At the HSE level, OsAl₂B₂ in P4/mbm shows a mean atomic volume of 10.3 Å3/atom.
At the OFR2 level, V2Pt2Se5Te3 in P3m1 shows a density of states within about 0.4 eV of the Fermi energy of 0.592 states/eV per atom, a spin polarization around the Fermi energy of 66.63 % and a maximum local spin moment of 1.663 μ_B.
At the DFT-LDA level, HfZrIr2Co2Pb2 in P-4m2 shows a calculated band gap of 0.00 eV.
According to HSE06+D3, AlSCl in R3m (under uniaxial strain of +0.8% in the [11-20] direction) has a calculated minimum vertical band gap of 5.154 eV, a median of the energy distribution of optical transitions of 9.371 eV, a total energy per atom referenced to zero strain of 0.364 meV atom⁻¹ and a σ_uniaxial (tensile > 0) of 0.639 GPa.
According to rev-vdW-DF2, 1T-manganese ditelluride has a density of states within about 0.2 eV of the Fermi energy of 0.754 states/eV per atom, a Fermi-surface average of v_F of 3.711 10⁵ m/s, a spin polarization around the Fermi energy of -13.32 %, an isotropic shear modulus μ (Hill approximation) of 16.27 GPa, a Young's modulus (Voigt–Reuss–Hill average) of 41.91 GPa and an elastic modulus C11 of 66.46 GPa.
At the GW (G₀W₀@r2SCAN) level, Rb2PdH6 in Fm-3m (-0.5% biaxial strain in the (001) plane) shows a calculated band gap of 6.15 eV.
According to r2SCAN+rVV10, Sn3Mg2Se2Te3 in Immm has a calculated minimum vertical band gap of 0.570 eV.
At the DFT-LDA level, TaMoNiGa5 in Pmm2 shows a density of states within about 0.2 eV of the Fermi energy of 0.461 states/eV per atom.
According to HSE, Ca3NbFe2S9 in P-3m1 (on the lattice of Sr3NbFe2S9) has a density of states within about 0.4 eV of the Fermi energy of 0.237 states/eV per atom, a spin polarization around the Fermi energy of -11.30 % and a maximum local spin moment of 3.878 μ_B.
At the GGA-PBEsol level, Sc₂MnRh₃ in Cmmm shows a density of states within about 0.2 eV of the Fermi energy of 0.329 states/eV per atom, a spin polarization around the Fermi energy of 30.60 % and a maximum local spin moment of 3.690 μ_B.
At the GGA-PBEsol level, YAgCuSn in F-43m (in the unit cell of YAgCuPb) (remark: doubtful) shows a Fermi-surface average of v_F of 8.367 10⁵ m/s.
At the r²SCAN level, In₂BiSe in P4/mmm shows a formation energy of -0.27 eV atom⁻¹.
According to MS2, BeHg₃SeTe₃ in Amm2 (under an applied pressure of 3 GPa) has a mean atomic volume of 28.1 Å3/atom.
At the HSE level, W₂Mo₂SeTe₇ in P3m1 shows a calculated band gap of 0.87 eV.
According to HISS, Ta₂CrRu in P4/mmm has a mean atomic volume of 15.0 Å3/atom.
According to r2SCAN+SOC, HfZr2TiN4 in Pmmm has a density of states within about 0.4 eV of the Fermi energy of 0.349 states/eV per atom.
According to GGA-PBEsol, La3IrNi2Pb3 in P-62m (-0.75% biaxial strain in the (0001) plane) has a calculated band gap of 0.00 eV.
At the r²SCAN level, FeAg₉Zn₂ in P4/mmm shows a net spin moment of 0.26 Bohr magnetons per atom.
According to r²SCAN, MgCdHg2Se4 in R3m (R3m order with 30% unlike pairs) has a mean atomic volume of 28.6 Å3/atom.
At the GGA-PBEsol level, SiGe₅N₈ in Pm (+3.6% [001]/[010] shear strain) shows a calculated band gap of 2.36 eV.
At the rev-vdW-DF2 level, demicheleite-(I) (BiSI) in Pnma shows a calculated minimum vertical band gap of 1.672 eV. As measured, it has a smallest direct gap of 1.63 eV (room-temperature photoluminescence peak).
According to GFN1-xTB (tight binding), C₂Si₃ in Imma (under an applied pressure of 4.5 GPa) (remark: doubtful: it relaxed to a cell whose proportions differ from the given one's by over 8%) has a mean atomic volume of 13.2 Å3/atom.
According to SCAN+rVV10, Cr5B3 in I4/mcm (-1.5% biaxial strain in the (001) plane) has a mean atomic volume of 8.7 Å3/atom. Measurements on unstrained Cr5B3 (I4/mcm) find a volume of 9.18 Å³/atom (diffraction).
At the GGA-PBEsol level, Ba2LiO2F in R-3m (remark: without LO-TO splitting) shows a highest-frequency Γ mode without LO–TO splitting of 797 cm⁻¹.